LaTiBiO6 (space group P312) | PBEsol+U (remark: doubtful) | direction-averaged hole mass mh (harmonic mean): 3.219 m_0
TiW2 (space group Fmmm) | DFT-r2SCAN | lowest Γ-point phonon frequency excluding acoustic modes (imaginary reported as negative): 122.4 cm⁻¹
alpha-PbO2-type SnO2 | GW (G0W0@PBE) | theoretical band gap: 2.02 eV; vs experiment: SnO2 (Pbcn): band gap 3.74 eV (film, optical transmission)
rhombohedral BiFeO3 (space group R3c), -0.5% uniaxial strain along [11-20] | MACE-MPA-0 (machine-learned potential) (remark: not the ground state) | E_strain: 0.131 meV/atom | stress along the uniaxial loading direction (positive for tension): -0.637 GPa
SrCd2As2 (space group P-3m1), keeping the SrCd2P2 lattice | DFT-HSE06 | theoretical Eg^dir: 1.281 eV
ordered Ga0.5Al0.5P (space group Pmm2) | DFT-PBEsol | energy difference ΔE with respect to the Pm arrangement having 44% dissimilar-atom pairs: 1.199 meV/atom
Pt3CuAl4 (space group R3) | DFT (LDA) | theoretical band gap: 0.00 eV
Co3NiSi8 (space group I4/mmm), under uniaxial strain of -0.75% in the [110] direction | DFT-PBE | V/N: 12.9 Å³/atom
6R-CaGe2 | PBE+D3(BJ) (remark: doubtful: it includes the strain energy of another functional's geometry) | enthalpy of formation: -0.53 eV per atom
HfSn3O8 (space group C222), (001) plane strained biaxially by -2.25% | DFT-r2SCAN | V/N: 13.5 Å³/atom
K2ReF4Cl2 (space group P4/mmm), at 6 GPa | vdW-DF-cx | electronic density of states near the Fermi level (within about 0.2 eV): 0.449 states/eV per atom | spin polarization near EF: -20.18 % | maximum spin magnetic moment on a single atom: 2.079 μ_B
alpha-Ge3N4 | DFT-PBE | lattice parameter a: 8.297 Å | lattice parameter c: 6.001 Å | theoretical density: 5.085 g/cm^3 | average nearest-neighbor distance ⟨dNN⟩: 1.850 Å; vs experiment: a = 8.196, c = 5.93 Å (α), density 5.25 g/cm³ (α)
SrCaHf2O6 (space group P4/mmm), P = 3 GPa | DFT-PBE | electron effective mass: 0.50 m_0
TiTaMo4 (space group P2/m) | DFT-PBE | V/N: 16.2 Å³/atom
Na2SnO3 (space group Cmcm) | DFT-r2SCAN | electron effective mass: 0.42 m_0
PbS2O5 (space group P2_1/c) | DFT-PBE (remark: doubtful) | electron effective mass: 1.78 m_0
Zn2HgSeTe2 (space group P3m1) | WC (remark: without LO-TO splitting) | maximum zone-center phonon frequency (no LO-TO splitting): 198 cm⁻¹
H2InFeO4 (space group Pm) | DFT (LDA) | maximum spin magnetic moment on a single atom: 3.916 μ_B
Zn6SeTe5 (space group P3m1) | MACE-MPA-0 (machine-learned potential) | V/N: 28.9 Å³/atom
hexagonal Laves phase Mn2Co3Ge (space group P63/mmc) | DFT-PBE | V/N: 12.7 Å³/atom
ErLa15Ni13 (space group Amm2) | DFT-PBE | enthalpy of formation: -0.19 eV per atom
Fe3CoPt3Ni5 (space group Pmm2) | DFT-PBEsol | lattice parameter a: 3.610 Å | lattice parameter b: 3.613 Å | lattice parameter c: 10.95 Å | theoretical density: 12.85 g/cm^3 | average nearest-neighbor distance ⟨dNN⟩: 2.554 Å | distance from iron to the closest atom in its first coordination shell: 2.554 Å
PbRuO4 (space group Cmmm), P = 12 GPa | DFT-PBE | electronic density of states near the Fermi level (within about 0.4 eV): 0.334 states/eV per atom | maximum spin magnetic moment on a single atom: 1.312 μ_B
CuS2 (space group Pa-3), under uniaxial strain of -3% in the [111] direction | PET-OMat-S (machine-learned potential) | V/N: 16.2 Å³/atom; vs experiment: unstrained CuS2 (Pa-3): volume 16.17 Å³/atom (diffraction)